Formula; Symmetry; System; lab value; Theory; Remark; Result
CaCdOS; P63mc; -; -; MACE-MPA-0+D3(BJ) (machine-learned potential); without LO-TO splitting; maximum zone-center phonon frequency (no LO-TO splitting) 551 cm-1
CaAgAl4; F-43m; -; -; PBEsol; -; "polarization-averaged intraband plasma energy 5.936 eV; orientation-averaged ρλ product 9.442 10⁻¹⁶ Ω m²"
TlInMo2O8; P-3m1; -; -; PBEsol; -; "frequency of the lowest Γ-point optical mode (negative values denote imaginary frequencies) 18.84 cm-1; ε_∞ (isotropic average) 3.450; zero-frequency electronic refractive index (directional average) 1.857; n_e − n_o -0.081"
ZnAl2B6; P6/mmm; -; -; HSE06; -; electronic density of states near the Fermi level (within about 0.2 eV) 0.081 states/eV per atom
InP; Fm-3m; fixed ScP cell; unstrained InP (zinc blende, F-43m): highest zone-centre phonon = 302 cm⁻¹ (confocal micro-Raman); r²SCAN; without LO-TO splitting; maximum zone-center phonon frequency (no LO-TO splitting) 217 cm-1
Ag2Cu2TiS4; I-42m; -; -; MACE-MPA-0 (machine-learned potential); -; "Hill-averaged shear modulus G_H 19.15 GPa; Young's modulus (Voigt–Reuss–Hill average) 51.38 GPa; C11 88.05 GPa; C12 34.94 GPa; C13 41.39 GPa; C33 75.63 GPa"
Cu2Al3; P-3m1; +1.2% [11-20]/[0001] shear strain; -; r²SCAN; -; frequency of the lowest Γ-point optical mode (negative values denote imaginary frequencies) 129.6 cm-1
CsNaMoCl6; P312; +2.4% biaxial strain in the (0001) plane, other dimensions held; -; MACE-MPA-0 (machine-learned potential); without LO-TO splitting; maximum zone-center phonon frequency (no LO-TO splitting) 300 cm-1